Calculated properties

Crystal; Symmetry; System; Theory; Volume [Å³ per atom]; measured
MgCuO₂; P-6m2; +1% isotropic strain within the (0001) plane; r²SCAN; 11.0; -
GeZrO₃; Pm-3m; -; SevenNet-l3i5 (machine-learned potential); 14.2; -
Hf₂TiCN₂; Imm2; +1.5% isotropic strain within the (001) plane; SevenNet-0 (machine-learned potential); 11.5; -
silver(I) nitrate; R3m; -; PBEsol; 12.1; AgNO3 (Pbca): volume = 12.97 Å³/atom (diffraction)
ordered Sn₀.₅Ge₀.₅Sb₂Te₄; Cm; -0.5% isotropic strain within the (100) plane; PBE+D3(BJ); 30.9; -
NiPt; R-3m; -; vdW-DF-C09; 13.1; -
rocksalt titanium mononitride; -; +0.8% axial strain in the [111] direction; PET-OMAD-S (machine-learned potential); 9.3; unstrained TiN (Fm-3m): volume = 9.51 Å³/atom (diffraction)
epsilon-iron; -; +0.75% isotropic strain within the (10-10) plane; EAM (force field); 11.8; unstrained Fe (Im-3m): volume = 11.70 Å³/atom (8 K, diffraction)